InAlCO [R3m], at p = 20 GPa by DFT-PBEsol -> calculated band gap 0.00 eV
ilmenite-type magnesium metastannate by DFT (LDA) -> calculated band gap 2.65 eV [lab value: MgSnO3 (phase not stated): optical gap = 3.38 eV (film, direct allowed, spray-deposited from 1:1 Mg:Sn solution, annealed at 500 C, Tauc plot)]
tetragonal PbTiO3 [P4mm] by GW (G0W0 from LDA) -> calculated band gap 3.18 eV
Zn7S6Se [Imm2] by DFT-HSE06 -> calculated band gap 3.01 eV
Zr2TeS2Se, sheet, on the lattice of Sn2TeS2Se by DFT-PBE -> calculated band gap 0.00 eV
AlGa2As3 [Imm2], (001) in-plane biaxial strain of +2%, no out-of-plane cell relaxation by HSE06@PBE -> calculated band gap 1.31 eV
Bi2CoGeO6 [R3], (0001) in-plane biaxial strain of -2.25%, no out-of-plane cell relaxation by DFT-PBE -> calculated band gap 0.00 eV
Li2Ga2S3Te, sheet, on the lattice of In2Ga2S3Te by DFT-HSE06 (remark: doubtful: the step to a band edge, which was taken from another method's bands, may not hold here) -> calculated band gap 0.00 eV
SnSiO4 [P21] by WC -> calculated band gap 2.53 eV
Ta3NbO10 [Amm2] by PBE0@PBE -> calculated band gap 5.30 eV
alpha-germanium selenide [Pnma] by r2SCAN+rVV10 -> calculated band gap 1.02 eV [lab value: band gap = 1.2 eV (optical)]
MoO3, sheet, +2.25% biaxial strain in its plane by DFT-PBE -> calculated band gap 2.01 eV
InGaN2 [P3m1] by GW (G0W0 from PBE) -> calculated band gap 0.97 eV [lab value: In0.5Ga0.5N (alloy, wurtzite, P63mc): band gap = 1.75 eV (film, 295 K, optical absorption)]
AlGa2InAs4 [Pm], +2.4% uniaxial deformation along [010] by DFT-PBEsol -> calculated band gap 0.37 eV
HfSiC2 [P63mc] by DFT-PBEsol -> calculated band gap 0.97 eV
BiSbTe3, two-dimensional (2D) nanosheet by PBEsol+D3(BJ) -> calculated band gap 0.83 eV
SnNbPb2Se6 [P4/mmm] by DFT-PBE -> calculated band gap 0.00 eV
V3WO8 [Pmmm] by DFT-PBE -> calculated band gap 0.00 eV
KScAg4O4 [I-4m2], at 5 GPa by mBJ -> calculated band gap 1.86 eV
ScGe2SbTe5 [P3m1] by r2SCAN0 -> calculated band gap 1.23 eV
MoSSe [P-6m2], -1% uniaxial deformation along [0001] by GFN1-xTB (tight binding) (remark: doubtful: it relaxed to a cell whose proportions differ from the given one's by over 8%) -> calculated band gap 0.51 eV [lab value: MoSSe (P3m1): band gap = 1.96 eV (film, 1 layer, 13 K, scanning tunnelling spectroscopy)]
GaScSb2 [P3m1], fixed AlGaSb2 cell by DFT-HSE06 -> calculated band gap 1.28 eV
Ni3PtGeSi3 [Pm], -0.8% (001) biaxial strain by DFT-PBE -> calculated band gap 0.00 eV
Pt7Cu [Fm-3m] by r2SCAN+SOC -> calculated band gap 0.00 eV
InSc6N7 [Immm], at p = 12 GPa by DFT (LDA) -> calculated band gap 0.15 eV
1T-titanium diselenide, at p = 3 GPa by DFT-HSE06 -> calculated band gap 0.00 eV [lab value: TiSe2 (1T, normal (undistorted) phase, P-3m1) at ambient pressure: band gap = 0.08 eV (single crystal, ARPES)]
PbSiSe2Te, sheet by DFT-HSE06 -> calculated band gap 0.00 eV
Mg2TiGeO6 [R3], on the lattice of Mg2SnGeO6 by DFT-HSE06 -> calculated band gap 4.64 eV
Si3GeSn2 [I-4m2] by vdW-DF -> calculated band gap 0.42 eV
TiHfN2Cl2, two-dimensional (2D) nanosheet, fixed HfZrN2Cl2 cell by DFT-PBEsol -> calculated band gap 1.55 eV
LiBaAs [P-6m2] by PBE0 -> calculated band gap 1.92 eV
In4AlP2Sb3 [R3m], on the lattice of In4AlAs2Sb3 by HSE06+D3(BJ) -> calculated band gap 0.00 eV